First-principles data

Within DFT-HSE06, monoclinic Mg6STe5 (C2/m) is found to have a calculated bandgap energy of 1.12 eV.
A (010)-oriented film of Rh3ScY2 (~14 Å thick ({110} of the parent cubic lattice)) was studied in HISS+SOC, where its calculated bandgap energy equals 0.00 eV.
Within r²SCAN+SOC, the (001) surface of RbMnO4 (Pnma) (3.8 Å film) is found to have a calculated bandgap energy of 2.63 eV.
Within DFT-HSE06, PdSi3P2 (P1) is found to have a calculated bandgap energy of 0.34 eV.
Within WC, tetragonal CdMg2Se4Zn (100) (I-42m) (14.8 Å thick) is found to have a calculated bandgap energy of 0.69 eV.
Experiment gives bulk AgSbS2 (miargyrite, monoclinic, Cc) a band gap of 1.72 eV (powder, diffuse reflectance spectroscopy). The (100) surface of AgSbS2 (Pnma) (12.3 Å film) was studied in HSEsol+SOC, where its calculated bandgap energy equals 1.25 eV.
Within DFT-PBEsol, a (110) film of IrPtGe4 (about 8 Å thick, with Pd for the outermost Ir) is found to have a calculated bandgap energy of 0.00 eV.
Ti8SnGeN4O2 (Imm2) was studied in DFT (LDA), where its calculated bandgap energy equals 0.00 eV.
Within DFT (LDA), trigonal CrI6TlV (11-20) (P312) (3.5 Å thick) (remark: doubtful: a label or description may not fit the structure that was computed) is found to have a calculated bandgap energy of 0.24 eV.
Within TM, monoclinic HfS6Sn2 (C2/m) is found to have a calculated bandgap energy of 0.86 eV.
Within DFT-r2SCAN, rhombohedral Cd2In2O5 (11-20) (R3m) (7.1 Å thick) is found to have a calculated bandgap energy of 1.00 eV.
A (110) slab of monoclinic barium bismuth oxyborate (BaBiBO4) (C2/m) (9.5 Å thick) was studied in HSE03, where its calculated bandgap energy equals 3.58 eV.
Within DFT-PBEsol, the (0001) surface of BiF3 (P-3c1) (7.2 Å film) is found to have a calculated bandgap energy of 4.68 eV.
Within HISS, a (010) slab of orthorhombic calcium zirconate (CaZrO3) (Cmcm) (20.7 Å thick) is found to have a calculated bandgap energy of 3.22 eV.
tetragonal CSb2Ti4 (I4/mmm) was studied in DFT-HSE06, where its calculated bandgap energy equals 0.00 eV.
Within DFT-r2SCAN, tetragonal Al4Ir5Mo (101) (P4/mmm) (8.6 Å thick) is found to have a calculated bandgap energy of 0.00 eV.
monoclinic S6Sn5 (010) (C2/m) (11.2 Å thick) was studied in HISS, where its calculated bandgap energy equals 1.26 eV.
Within r²SCAN+rVV10, rhombohedral AlNZr2 (11-20) (R-3m) (9.6 Å thick) is found to have a calculated bandgap energy of 0.00 eV.
tetragonal Al2GeMgN4 (I-42m) was studied in DFT-HSE06, where its calculated bandgap energy equals 4.71 eV.
Within HSE12, a (100)-oriented film of ordered Mg0.25Zn0.75O (thickness t ≈ 11 Å) is found to have a calculated bandgap energy of 3.26 eV.
Within DFT (LDA), Bi4P3Se (Pm) is found to have a calculated bandgap energy of 0.00 eV.
Within DFT-PBEsol, tetragonal VW2 (001) (I4/mmm) (13.9 Å thick) is found to have a calculated bandgap energy of 0.00 eV.
A (110)-oriented film of CuLaRuY (≈7 Å thick, Cu → Ag substitution at the outermost Cu sites) was studied in DFT-HSE06, where its calculated bandgap energy equals 0.00 eV.
Within DFT-r2SCAN, a (001)-oriented film of HfO8Ti2V (around 10 Å in thickness, indices relative to the ordered structure's axes) is found to have a calculated bandgap energy of 0.00 eV.